Computed values

r2SCAN run on tetragonal CdGa6GeAs8 in P-42m finished: mean atomic volume = 23.4 Å³ per atom
r2SCAN+rVV10 run on orthorhombic zirconium oxycarbonate in Pbcm finished: mean atomic volume = 12.5 Å³ per atom
r2SCAN run on rhombohedral Ti4Nb2Mn6In in R-3m finished: mean atomic volume = 15.8 Å³ per atom
r2SCAN run on Cr2Nb3N6 in P63/mcm finished: mean atomic volume = 10.5 Å³ per atom
r2SCAN+U run on Ti2GeO5 in Pbca finished: mean atomic volume = 12.0 Å³ per atom
r2SCAN run on LaSc2N3 in C2/m finished: mean atomic volume = 13.5 Å³ per atom
r2SCAN run on orthorhombic HfTaN3 in Cmcm finished: mean atomic volume = 11.0 Å³ per atom
r2SCAN+rVV10 run on In3P2 in Cmc21 finished: mean atomic volume = 25.9 Å³ per atom
r2SCAN run on monoclinic CaMnTiN3 in C2/m finished: mean atomic volume = 11.6 Å³ per atom
r2SCAN run on monoclinic Sr3Al5P in P21/m finished: mean atomic volume = 25.6 Å³ per atom
r2SCAN run on trigonal KCaCl3F18 in P3 finished: mean atomic volume = 15.5 Å³ per atom
r2SCAN+rVV10 run on monoclinic strontium metaphosphate in P21 finished: mean atomic volume = 13.9 Å³ per atom; vs lab value: SrP2O6 (P21/c): volume 13.76 Å³/atom (diffraction)
r2SCAN run on monoclinic BeSnAsP in Cc finished: mean atomic volume = 21.0 Å³ per atom
r2SCAN+U run on Cs23Ba3GdNi4F48 in P1 finished: mean atomic volume = 22.8 Å³ per atom
r2SCAN run on trigonal bismuth orthophosphate in P31m finished: mean atomic volume = 13.8 Å³ per atom; vs lab value: BiPO4 (P21/m): volume 13.44 Å³/atom (diffraction)
r2SCAN+rVV10 run on trigonal Ca2SnI3 in P-3m1 finished: mean atomic volume = 37.9 Å³ per atom
r2SCAN+rVV10 run on monoclinic CuGa3Rh2S8 in C2/m, NSP calculation finished: mean atomic volume = 19.1 Å³ per atom
r2SCAN run on B3NO6 in P1 finished: mean atomic volume = 13.5 Å³ per atom
r2SCAN+rVV10 run on monoclinic ScIrSbTe5 in C2/m finished: mean atomic volume = 28.2 Å³ per atom
r2SCAN run on tetragonal ordered CoGa0.5Al0.5 in P4/mmm finished: mean atomic volume = 11.5 Å³ per atom
r2SCAN+rVV10 run on trigonal AlSbSiO6 in P3 finished: mean atomic volume = 12.1 Å³ per atom
r2SCAN+rVV10 run on monoclinic Mo4Te3 in P21/m finished: mean atomic volume = 25.0 Å³ per atom
r2SCAN run on monoclinic Mo3BN5 in Cm finished: mean atomic volume = 11.2 Å³ per atom
r2SCAN+rVV10 run on monoclinic FeScAlCrTe6 in P21/m finished: mean atomic volume = 30.2 Å³ per atom
r2SCAN run on hexagonal La3V4Fe3 in P63/mmc finished: mean atomic volume = 19.5 Å³ per atom
r2SCAN+U run on rhombohedral Ba4Mo2ReO12 in R-3m finished: mean atomic volume = 13.9 Å³ per atom
r2SCAN run on tetragonal Fe4AlGe2Si4 in I4/mmm, NSP calculation finished: mean atomic volume = 13.3 Å³ per atom
r2SCAN run on orthorhombic NaAgF4 in Pnna finished: mean atomic volume = 14.4 Å³ per atom; vs lab value: NaAgF4 (I4/mcm): volume 13.50 Å³/atom (diffraction)
r2SCAN run on triclinic BaAlO2(O2) in P1 finished: mean atomic volume = 15.2 Å³ per atom
HSE06 run on triclinic ZnGe2(NH3)2(CH3)2SeS3 in P1 finished: mean atomic volume = 19.7 Å³ per atom
r2SCAN run on hexagonal Sc11TiCo7B16 in P6/mmm finished: mean atomic volume = 11.4 Å³ per atom
r2SCAN run on Ti6GaGe in Fm-3m finished: mean atomic volume = 16.1 Å³ per atom